With GGA-PBE, we obtain for the (010) surface of Ta2AsP in Imm2 (3.4 Å film) an electron affinity (EA) of 4.74 eV. Calculations on Ga_Cd in cadmium(II) chloride (CdCl2) in C2/m (sublattice concentration 1/12) with HSE06@PBE yield a calculated widest gap in the density of states around EF of 2.619 eV, a calculated energy gap between occupied and unoccupied states of 1.034 eV, a total magnetization of the cell of 1 Bohr magnetons and a highest spin magnetic moment among all atomic sites of 0.329 Bohr magnetons. In the lab, undoped CdCl2 (phase not stated) shows a band gap of 6.7 eV (35 K, approximate, onset of interband transition above exciton peak, reflectance). Calculations on a slab model of the (100) surface of LaMnAs (thickness ≈ 8 Å, indices referred to the ordered cell, Y substituted for the outermost La) with GGA-PBEsol yield an electronic DOS in a window of about ±0.2 eV centered on the Fermi energy of 0.892 states/eV per atom, a near-EF spin polarization of -21.81 % and a highest spin magnetic moment among all atomic sites of 1.672 Bohr magnetons. With r2SCAN meta-GGA, we obtain for a (11-20)-oriented wurtzite indium(III) arsenide surface in P63mc (d_slab = 4.3 Å) an electron affinity (EA) of 3.47 eV. In experiments on InAs (F-43m), the electron affinity is 4.9 eV.